DFT (PBEsol) predicts that CoW (P4/mmm, no. 123) has a V/N of 12.7 Å^3/atom.
WC predicts that LiGaC (F-43m) has a V/N of 10.4 Å^3/atom.
PET-OMat-S (machine-learned potential) predicts that Cu5Ge (C2/m, no. 12) has a V/N of 12.5 Å^3/atom.
DFT (PBEsol) predicts that AlGaN3Sc (P3m1, no. 156) (-1% uniaxial strain parallel to [1-100]) has a V/N of 9.6 Å^3/atom.
DFT (PBEsol) predicts that ordered Mg0.5Cd0.5Te (R3m, no. 160) (-1% uniaxial strain parallel to [0001]) has a V/N of 33.7 Å^3/atom.
DFT (PBEsol) gives Au3NbSe2Te2 (Cmm2, no. 35) (remark: doubtful: two programs disagree under PBEsol) a V/N of 28.2 Å^3/atom.
PET-OMat-S (machine-learned potential) predicts that NbRh (P2/m, no. 10) has a V/N of 16.0 Å^3/atom. In the lab, NbRh (P4/mmm) shows a volume of 15.38 Å³/atom (diffraction).
DFT (r2SCAN) gives Ba2CuZn (R3m, no. 160) a V/N of 38.0 Å^3/atom.